Computed values

[r²SCAN] FrLi3S2 in P-3m1, biaxially strained by +2% in the (10-10) plane, cell otherwise fixed (remark: without LO-TO splitting): highest zone-center phonon = 656 cm-1
[r²SCAN] B1 CdO: energy relative to the zinc blende structure = -94.02 meV/atom
[MACE-MPA-0 (machine-learned potential)] LaFe2C2 in I4/mmm: shear modulus (Hill average) = 56.52 GPa, Young's modulus (Hill average) = 150.0 GPa, elastic constant C11 = 277.0 GPa, elastic constant C12 = 53.01 GPa, elastic constant C13 = 112.0 GPa, elastic constant C33 = 195.0 GPa
[LDA] AlB2 in P6/mmm (remark: without LO-TO splitting): highest zone-center phonon = 1002 cm-1 [measured: highest zone-centre phonon 980 cm⁻¹ (hexagonal AlB2-type, Raman scattering)]
[HISS] half-Heusler TaIrGe, (110)-plane biaxial strain: +1%: theoretical band gap = 1.87 eV [measured: unstrained TaIrGe (cubic half-Heusler (LiAlSi-type), F-43m): band gap 1.64 eV (ceramic, 300 K, UV-vis diffuse reflectance)]
[r²SCAN] Ca3CuSn2 in P4/mmm: density of states within about 0.2 eV of the Fermi level = 0.444 states/eV per atom, Drude plasma energy (mean over directions) = 5.281 eV, Drude plasma energy (in the basal plane) = 6.176 eV, Drude plasma energy (along c) = 2.720 eV, resistivity times mean free path, ρλ (mean over directions) = 15.24 10⁻¹⁶ Ω m², resistivity times mean free path, ρλ (in the basal plane) = 11.68 10⁻¹⁶ Ω m²
[HSE06] Be2GePbP4 in I-4: volume = 19.0 Å³/atom
[HSE06] Cd2Zn2SeTe3 in P-4m2: volume = 30.4 Å³/atom